{"formula": "InCu7O4", "sg": "C2/m", "case": "+3.6% biaxial strain in the (001) plane, other dimensions held", "xc": "PBE", "mean distance to the nearest neighbour [Å]": 1.955, "shortest distance from O to its first shell of neighbours [Å]": 1.866, "longest distance from O to its first shell of neighbours [Å]": 1.930}
{"formula": "trigonal Mn2CaTe3", "sg": "P-3m1, no. 164", "xc": "HSE06", "remark": "not the ground state", "largest spin moment on one atom [μB]": 4.485}
{"formula": "tetragonal Ga4PAs2Sb", "sg": "I-42m, no. 121", "xc": "PBEsol", "density [g/cm³]": 5.180, "mean distance to the nearest neighbour [Å]": 2.421, "lattice constant a [Å]": 5.722, "lattice constant c [Å]": 11.39, "mean distance from the Ga site to its 4 nearest neighbours [Å]": 2.477}
{"formula": "KFe2Hg9", "sg": "P6/mmm", "xc": "MACE-MPA-0 (machine-learned potential)", "remark": "without LO-TO splitting", "top optical phonon [cm-1]": 188}
{"formula": "rhombohedral GaIn2ScO6", "sg": "R3, no. 146", "case": "-2.4% biaxial strain in the (0001) plane", "xc": "SevenNet-l3i5 (machine-learned potential)", "volume [Å³/atom]": 12}
{"formula": "zincblende SiGe", "case": "at 2 GPa", "xc": "GW (G0W0@PBE)", "computed band gap [eV]": 1.0, "experiment": "Si0.5Ge0.5 (alloy, amorphous): optical gap 1.45 eV (film, hydrogenated a-Si,Ge:H, about 50 at.% Ge, glow discharge, Tauc plot)"}
{"formula": "InGaSb2", "sg": "C222", "xc": "PBEsol", "energy of formation [eV/atom]": 0.0}
{"formula": "orthorhombic MnMgGeO4", "sg": "Pnma, no. 62", "xc": "PBE+U", "largest spin moment on one atom [μB]": 4.640}
{"formula": "trigonal Al4SeS3", "sg": "P3m1, no. 156", "xc": "revPBE+D3(BJ)", "hole mass (harmonic mean over directions) [m_e]": 0.515}
{"formula": "monoclinic Ga4In2PAs5", "sg": "Pm, no. 6", "case": "+2.4% biaxial strain in the (001) plane, other dimensions held", "xc": "PBE", "mean distance to the nearest neighbour [Å]": 2.514, "shortest distance from As to its first shell of neighbours [Å]": 2.494, "longest distance from As to its first shell of neighbours [Å]": 2.720}
{"formula": "trigonal Al2GaSb3", "sg": "P3m1, no. 156", "case": "+2.4% biaxial strain in the (10-10) plane", "xc": "PBE", "lowest optical phonon at the zone centre (negative if imaginary) [cm⁻¹]": 48.86}
{"formula": "orthorhombic ZrHf3O8", "sg": "Amm2, no. 38", "case": "+3.38% shear strain between [010] and [100]", "xc": "PET-OMAD-S (machine-learned potential)", "energy relative to the unstrained cell [meV/atom]": 6.672, "shear stress [GPa]": 5.779}
{"formula": "antimony oxysulfide", "case": "isolated sheet, +4.8% uniaxial strain in its plane, at right angles to a shortest lattice vector, other dimensions held", "xc": "PBEsol", "electron affinity [eV]": 3.5}
{"formula": "MgZnO2", "sg": "Cm", "case": "Cm order with 50% unlike pairs", "xc": "MACE-MPA-0 (machine-learned potential)", "volume [Å³/atom]": 12}
{"formula": "wurtzite cadmium telluride", "sg": "P63mc, no. 186", "xc": "LDA", "computed band gap [eV]": 0.6, "experiment": "CdTe (P63mc): band gap 1.47 eV (film, UV-Vis absorption)"}
{"formula": "1T-platinum diselenide", "sg": "P-3m1, no. 164", "case": "+1% biaxial strain in the (0001) plane", "xc": "vdW-DF-cx", "remark": "without LO-TO splitting", "top optical phonon [cm-1]": 215}
{"formula": "tetragonal Re2AuNaO8", "sg": "I-4, no. 82", "xc": "SevenNet-l3i5 (machine-learned potential)", "volume [Å³/atom]": 15}
{"formula": "hexagonal Ba2CsPI2", "sg": "P-6m2, no. 187", "xc": "LDA", "lowest optical phonon at the zone centre (negative if imaginary) [cm⁻¹]": 38.79}
{"formula": "tetragonal GeSiC2", "sg": "P-4m2, no. 115", "case": "-0.75% biaxial strain in the (001) plane", "xc": "GLLB-SC", "mean electron mass [m_e]": 0.31}
{"formula": "orthorhombic SnHf3O8", "sg": "Pmm2, no. 25", "case": "+2% uniaxial strain along [100]", "xc": "PBE", "mean electron mass [m_e]": 0.44}
{"formula": "Ca2TiSnO6", "sg": "P4/mmm", "case": "at 9 GPa", "xc": "GLLB-SC", "remark": "doubtful", "hole mass (harmonic mean over directions) [m_e]": 1.042}
{"formula": "Sm3VSb5", "sg": "P63/mcm", "xc": "PBE", "lattice constant a [Å]": 9.283, "lattice constant c [Å]": 6.306}
{"formula": "MgHgF4", "sg": "Cmmm", "case": "+1.6% biaxial strain in the (100) plane", "xc": "PBE", "lattice constant a [Å]": 7.128, "lattice constant b [Å]": 7.388, "lattice constant c [Å]": 3.353, "density [g/cm³]": 5.660, "mean distance to the nearest neighbour [Å]": 2.090, "shortest distance from Mg to its first shell of neighbours [Å]": 2.015}
{"formula": "tetragonal SnMnSr2O6", "sg": "P4/mmm, no. 123", "xc": "CHGNet 0.3.0 (machine-learned potential)", "remark": "not the ground state; without LO-TO splitting", "top optical phonon [cm-1]": 611}